Simulation summary

rhombohedral BS by r²SCAN+rVV10 => hydrostatic bulk modulus 32.9 GPa; vs expt.: bulk modulus 42.2 GPa (rhombohedral r-BS, powder, 300 K, synchrotron X-ray diffraction in diamond anvil cell)
Sr₄Hf₃SnO₁₂ (P-1) by r2SCAN => hydrostatic bulk modulus 167 GPa
LiMgN (Pnma) by r2SCAN => hydrostatic bulk modulus 104 GPa
YCo₃P₂ (Pmmn) by r2SCAN => hydrostatic bulk modulus 181 GPa
Ca3Ti2O7 (Cmc21) by r2SCAN => hydrostatic bulk modulus 155 GPa
BaLaGaO₄ (P2₁2₁2₁) by r2SCAN => hydrostatic bulk modulus 106 GPa
Ag₂ZrS₃ (Cc) by r2SCAN => hydrostatic bulk modulus 64.6 GPa
Pd₆PtAg (Fm-3m) by r2SCAN => hydrostatic bulk modulus 174 GPa
Chevrel-phase KMo₆S₈ by r2SCAN => hydrostatic bulk modulus 43.2 GPa
LaCuS₂ (P2₁/c) by r2SCAN => hydrostatic bulk modulus 70.1 GPa
pyrochlore Bi₂Zr₂O₇ by r2SCAN => hydrostatic bulk modulus 166 GPa
Sr₂ScGaO₅ (Cmc2₁) by r2SCAN => hydrostatic bulk modulus 83.0 GPa
Sc₄RuIn (C2/c) by r2SCAN => hydrostatic bulk modulus 55.2 GPa
KSeCN (P2₁/c) by r²SCAN+rVV10 => hydrostatic bulk modulus 12.9 GPa
Rb₄CuAgAs₂ (C2/m) by r²SCAN+rVV10 => hydrostatic bulk modulus 22.2 GPa
Ba2Ti2O5 (Pmmm) by r²SCAN+U => hydrostatic bulk modulus 134 GPa